First-principles data

| crystal | space group | system | functional | remark | result | experiment |
|---|---|---|---|---|---|---|
| ordered Sn0.25Ge0.375Si0.375 | P3m1, #156 | Al_Si center (site 3 of 3), Al doping level: 16.7% | RPBE | - | density of electronic states g(E) within roughly 0.4 eV on either side of the Fermi level 0.115 states/eV per atom | - |
| SnS | Pnma | (010) surface, 8.0 Å film | PBEsol | - | ionization energy 5.16 eV | SnS (Pnma): ionisation energy 4.71 eV (single crystal, 300 K, XPS) |
| Hf | Cmcm | - | PBEsol | - | cell parameter a 3.153 angstrom; b 5.470 angstrom; c-axis length 4.993 angstrom; crystal density 13.77 g cm⁻³; mean distance to the closest neighbouring atom 3.090 angstrom; mean nearest-neighbour (NN) distance of hafnium for a coordination number of 12 3.123 angstrom | Hf (hcp, P63/mmc): density 13.31 g/cm³ |
| As2LuSc | P4/mmm, #123 | - | PET-MAD-S 1.6 (machine-learned potential) | - | cell volume per atom 21.6 Å3/atom | - |
| body-centered cubic Ta(110) surface | - | 18.8 Å thick film | r²SCAN | - | work function 4.84 eV | work function 4.8 eV (single crystal, (110) face, linear temperature fit extrapolated to 0 K, thermionic emission) |
| TiS2 | P-3m1 | As substituting for S, 1 in 18 | PBE+D3(BJ) | - | density of electronic states g(E) within roughly 0.4 eV on either side of the Fermi level 0.296 states/eV per atom | - |
| shandite-type Pb2Rh3Se2 | - | - | PBEsol | - | density of electronic states g(E) within roughly 0.4 eV on either side of the Fermi level 0.485 states/eV per atom | - |
| HfSi6Ta2(001) surface | C222, #21 | 6.6 Å thick film | r²SCAN | - | density of electronic states g(E) within roughly 0.2 eV on either side of the Fermi level 0.749 states/eV per atom | - |
| S8Ta3W | - | free-standing 2D crystal | PBE | - | mean distance to the closest neighbouring atom 2.453 angstrom; geometric thickness (center to center of the outermost atoms) 3.168 angstrom; cell parameter a 6.618 angstrom; mean nearest-neighbour (NN) distance of tantalum for a coordination number of 6 2.475 angstrom; mean nearest-neighbour (NN) distance of tungsten for a coordination number of 6 2.442 angstrom | - |
| CsMn2P2 | I4/mmm | Ba substituting for Cs, 1 in 5 | PBEsol | - | ΔE_sub -1.08 eV | - |
| Heusler LiPd2Ge | Fm-3m | Al substituting for Ge, 25% Al | AM05 | - | density of electronic states g(E) within roughly 0.4 eV on either side of the Fermi level 0.442 states/eV per atom | - |
| CrNbS4 | P-6m2, #187 | V_S^× center (next to 3 Cr), supercell size: 24 atoms, reference: pure elements | r²SCAN | doubtful: it includes the strain energy of another functional's geometry | formation enthalpy -0.51 eV | - |
| Sn | Fm-3m | (110) surface, 8.5 Å film | PET-OMat-S (machine-learned potential) | - | γ_surf 0.30 J m⁻² | Sn (I41/amd): mean surface energy 0.685 J/m² (solid-vapour, at the melting point) |
| ordered Ga0.5Al1.5S3(010) surface | Cm, #8 | 7.2 Å thick film | vdW-DF | doubtful: it includes the strain energy of another functional's geometry | γ_surf 0.59 J m⁻² | - |
| CoPdGeSi | P21 | (001) surface, 14.1 Å film | PBE | doubtful: it includes the strain energy of another functional's geometry | γ_surf 0.69 J m⁻² | - |
| Al2MgN8Si3Zn2 | Pm, #6 | - | r²SCAN | doubtful: it includes the strain energy of another functional's geometry | formation energy -1.14 eV per atom | - |
| BaSi(001) surface | Cmcm, #63 | 16.4 Å thick film | PBE | - | DOS at the Fermi level 0.385 states/eV per atom | - |
| GaS | - | free-standing 2D crystal | HSE06@PBE | - | calculated energy gap 3.13 eV | - |
| Bi4MgO12Zn | Pm, #6 | - | PBE | doubtful: it includes the strain energy of another functional's geometry | ΔH_mix relative to MgBi2O6 (Pmn21) and ZnBi2O6 (Pmn21) 0.019 meV/atom | - |
| MoS4Sn | P-6m2, #187 | V_S^× center (next to 3 Mo), supercell of 24 atoms | rev-vdW-DF2 | - | mean outward displacement of first-shell atoms from the defect site 0.026 angstrom; displacement d_max of the most displaced host atom 0.123 angstrom | - |
| HfS3 | P21/m | sheet, 2 layers | PBE+D3(BJ) | - | electron band mass 0.43 m0 | - |
| GeBiSbTe4 | P2/m | sheet, 1 layer | SevenNet-0 (machine-learned potential) | doubtful: it includes the strain energy of another functional's geometry | formation energy -0.19 eV per atom | - |
| Rb3KSe2Br12 | P-4m2 | - | PET-OMat-S (machine-learned potential) | - | formation energy -1.06 eV per atom | - |
| SnSiO4 | P-421m | - | HSE06@PBE | - | calculated minimum direct band gap 3.925 eV | - |
| InGa3As2Sb2 | Cm | - | PBE | doubtful: it includes the strain energy of another functional's geometry | formation energy -0.20 eV per atom | - |
| Sc2BiAlO6 | R3 | neutral Sc vacancy (site 1 of 2), 40-atom cell, from the pure elements | PBE | doubtful | formation enthalpy 9.73 eV | - |
| HfO6RuSr2(100) surface | I4/m, #87 | 11.2 Å thick film | PW91 | doubtful: it includes the strain energy of another functional's geometry | γ_surf 1.30 J m⁻² | - |
| HfN3Ti2(110) surface | I4/mmm, #139 | 6.5 Å thick film | AM05 | - | density of electronic states g(E) within roughly 0.2 eV on either side of the Fermi level 0.354 states/eV per atom | - |
| B3 AlSb(110) surface | - | 8.7 Å thick film | r²SCAN | - | γ_surf 0.65 J m⁻² | - |
| AuNa2 | I4/mcm, #140 | - | PBEsol | - | cell volume per atom 24.6 Å3/atom | volume 25.31 Å³/atom (diffraction) |
| C3NbTaTi | I4mm, #107 | V_Ti^× center, supercell size: 30 atoms, reference: pure elements | LDA | - | formation enthalpy 6.50 eV | - |
| HfO2(100) surface | C2/m, #12 | 6.3 Å thick film | r²SCAN | - | ionization energy 5.86 eV | - |